First-principles data

Q: What does PET-OMAD-S (machine-learned potential) give for Ta3In in P4/mmm (remark: without LO-TO splitting)?
A: The top zone-centre optical mode is 187 cm-1.

Task: estimate the GFN1-xTB (tight binding) result for NiSi2 in Fm-3m (+1% biaxial strain in the (001) plane) (remark: without LO-TO splitting).
Answer: top zone-centre optical mode 218 cm-1

Q: What does hybrid DFT (HSE06) give for NbNi2Si2 in I4/mmm (remark: without LO-TO splitting)?
A: The top zone-centre optical mode is 552 cm-1.

Q: What does DFT (PBEsol) give for K2HgSnTe4 in I-42m (remark: without LO-TO splitting)?
A: The top zone-centre optical mode is 182 cm-1.

Task: estimate the rVV10 result for ordered VSe1.5Te0.5 in P-6m2 (remark: without LO-TO splitting).
Answer: top zone-centre optical mode 310 cm-1

Q: What does DFT (PBEsol) give for La2Pt2Al in Immm (cell parameters taken from La2Ni2Al) (remark: without LO-TO splitting)?
A: The top zone-centre optical mode is 355 cm-1.

Task: estimate the hybrid DFT (HSE06) result for Sr2LaRuO6 in P-1 (remark: not the ground state; without LO-TO splitting).
Answer: top zone-centre optical mode 749 cm-1

Q: What does DFT (r2SCAN) give for TiZnGa in P-6m2 (remark: without LO-TO splitting)?
A: The top zone-centre optical mode is 263 cm-1.

Task: estimate the DFT (LDA) result for lithium hexachlorohafnate (Li2HfCl6) in P-31m (remark: without LO-TO splitting).
Answer: top zone-centre optical mode 360 cm-1

Task: estimate the PET-OMat-S (machine-learned potential) result for Mg2ZnIn in Cmmm (remark: without LO-TO splitting).
Answer: top zone-centre optical mode 258 cm-1

Q: What does PET-MAD-S 1.6+D3(BJ) (machine-learned potential) give for K3HCl2 in P-3m1 (remark: without LO-TO splitting)?
A: The top zone-centre optical mode is 631 cm-1.

Task: estimate the PET-MAD-S 1.6 (machine-learned potential) result for YRh4P3 in P4/mmm (remark: without LO-TO splitting).
Answer: top zone-centre optical mode 380 cm-1

Experimentally, ZrO2 (monoclinic, P21/c) at ambient pressure has a highest zone-centre phonon of 757 cm⁻¹ (highest Raman-active mode, Raman spectroscopy).
Q: What does DFT (PBEsol) give for anatase-type ZrO2 in I41/amd (at 4 GPa) (remark: without LO-TO splitting)?
A: The top zone-centre optical mode is 635 cm-1.

In experiments on NaO (P-62m), the highest zone-centre phonon is 793 cm⁻¹ (powder, Raman spectroscopy).
Q: What does AM05 give for disodium peroxide (NaO) in P63/mmc (remark: without LO-TO splitting)?
A: The top zone-centre optical mode is 796 cm-1.

Q: What does DFT (r2SCAN) give for Ge5SSe3Te in R3m (+0.5% (0001) biaxial strain) (remark: without LO-TO splitting)?
A: The top zone-centre optical mode is 250 cm-1.

Q: What does DFT (PBEsol) give for KScSeTe in R3m (remark: without LO-TO splitting)?
A: The top zone-centre optical mode is 259 cm-1.